| formula | symmetry | system | theory | result | experimental value |
|---|---|---|---|---|---|
| calcium nickel tin oxide Ca₄₇NiSn₁₆O₁₆ | Fmm2, no. 42 | - | hybrid DFT (HSE06) | theoretical band gap 0.00 eV | - |
| Sr₁₂LaCu₁₂Sc₁₁Se₃₆ | C2/m, no. 12 | - | DFT (r2SCAN) | net magnetic moment 0.00 μB/atom | - |
| Cu2CdGeTe3Se | Cm | - | HSE06 with spin-orbit coupling where it matters, at 300 K | density-of-states mass of the holes in HSE06 0.42 mₑ | - |
| VCrGeC(01-12) surface | P-3m1, no. 164 | - | DFT (r2SCAN) | surface energy 1.86 J/m2 | - |
| CuSbS | Pnma, no. 62 | - | DFT (r2SCAN) | volume 22.5 Å³/atom | - |
| nickel tin tantalum oxide Ni₇SnTa₁₆O₄₈ | P-1, no. 2 | (0 1 0)-oriented surface | r²SCAN+U | surface energy 1.43 J/m2 | - |
| Zr₅Sb₃S | P6₃/mcm, no. 193 | - | r²SCAN+rVV10 | shear modulus 61 GPa; Young's modulus 157 GPa | - |
| Ba₇B₄Se₁₃(0 1 0) surface | C2/c, no. 15 | - | r²SCAN+rVV10 | ionization energy 4.65 eV | - |
| Li2SmAu3 | P4/mmm | - | DFT (r2SCAN) | formation energy -0.64 eV/atom | - |
| Bi8FeSb3S16Br4 | P-1 | - | r²SCAN+rVV10 | volume 24.1 Å³/atom | - |
| Lu7Ru2S2 | Imm2 | (010) surface | DFT (r2SCAN) | surface energy 0.86 J/m2 | - |
| perovskite YVO₃ | Pnma, no. 62 | - | r²SCANh | theoretical least direct gap 1.71 eV; density 5.58 g/cm³; energy above competing phases -51 meV/atom | band gap = 1.7 eV (perovskite, single crystal, RIXS at O K edge) |